DFT results

At the GW (G₀W₀@PBE) level, YCl3 (yttrium trichloride) in P63/m, No. 176 (under 3 GPa) shows a theoretical band gap of 6.22 eV.
Experiment gives unstrained GaN (F-43m) a highest zone-centre phonon of 552 cm⁻¹. According to revPBE+D3, cubic gallium mononitride (uniaxial strain ε = +2.4% along [001]) (remark: without LO-TO splitting) has a top optical phonon of 576 cm⁻¹.
At the PBE+D3(BJ) level, HfZrTi2S8 in P3m1, No. 156 (biaxial ε∥ = +4.5%, (0001) plane) shows a strain normal to the (0001) plane of -1.991 %.
At the PET-OMAD-S (machine-learned potential) level, Al2AsSb in P4/mmm, No. 123 (under 2 GPa) shows a volume of 20.1 Å³ per atom.